Within PBEsol, MoP2 in C2/m is found to have a volume of 14.3 Å³ per atom.
RhGeO4 in Cmmm (+2% strain applied along the [010] axis) was studied in vdW-DF3-opt1, where its volume equals 10.1 Å³ per atom.
Within PBEsol, Cd4Al2AsPN8 in Pm (remark: doubtful) is found to have a hole mass (harmonic mean over directions) of 1.344 m_e.
Within PBEsol, BeS in F-43m (with the lattice vectors of BeSe) (remark: without LO-TO splitting) is found to have a highest zone-center phonon of 438 cm⁻¹.
Within LDA, Hg2Zn4S3Se3 in P3m1 (-2% strain applied along the [0001] axis) is found to have an energy relative to the unstrained cell of 2.817 meV/atom and a uniaxial stress, positive in tension of -1.972 GPa.
Within MS-PBEl, SrCO3 in C2/m is found to have a formation energy of -2.22 eV per atom. Experiment gives SrCO3 (Pnma) a formation enthalpy of -2.5291 eV/atom (298 K).
ZrSnO4 in Cmmm was studied in HSE06, where its computed smallest direct gap equals 3.884 eV.
ScAu4 in I4/m (+2.4% strain applied along the [110] axis) was studied in HSE06, where its computed band gap equals 0.00 eV.
Within r2SCAN+D3(BJ), Y3CuO6 in P2/m is found to have a hole mass (harmonic mean over directions) of 1.210 m_e.
Within PBEsol, SnS in I4/m is found to have a volume of 28.6 Å³ per atom. As measured, SnS (Pnma) has a volume of 24.31 Å³/atom (diffraction).
beta-WB (-0.5% strain applied along the [001] axis) was studied in r2SCAN+SOC, where its density of states within about 0.2 eV of the Fermi level equals 0.382 states/eV per atom, its mean Fermi velocity equals 6.694 10⁵ m/s, its energy relative to the unstrained cell equals 0.333 meV/atom and its uniaxial stress, positive in tension equals -2.038 GPa.
Cu4SnSiS6 in Cm ((001) plane strained biaxially by -1.2%) was studied in HSE06, where its longest distance from Sn to its first shell of neighbours equals 2.512 Å and its strain normal to the (001) plane equals 0.746 %.